We ran GGA-PBEsol on NiAs-type magnesium telluride [P6_3/mmc] ((0001) in-plane biaxial strain of +3%) and found that its theoretical smallest direct gap is 1.249 eV. In the lab, unstrained MgTe (F-43m) shows a band gap of 3.5 eV (quoted in the Experimental column of Table 1). When Al6BAs7 [R3m] (+2.25% biaxial strain in the (0001) plane) is calculated with r²SCAN, the mean electron effective mass is 0.10 m_e.